{"compound": "As1 Hf1 I1", "space_group": "P3m1, no. 156", "system": "+2% biaxial strain in the (0001) plane, other dimensions held", "method": "HSE06", "remark": "doubtful: the step to a band edge, which was taken from another method's bands, may not hold here", "computed smallest direct gap [eV]": 2.575}
{"compound": "2H-BaMnO3", "space_group": "P6_3/mmc, no. 194", "method": "PBEsol", "volume [Å³/atom]": 13.3, "lab value": "volume = 13.54 Å³/atom (diffraction)"}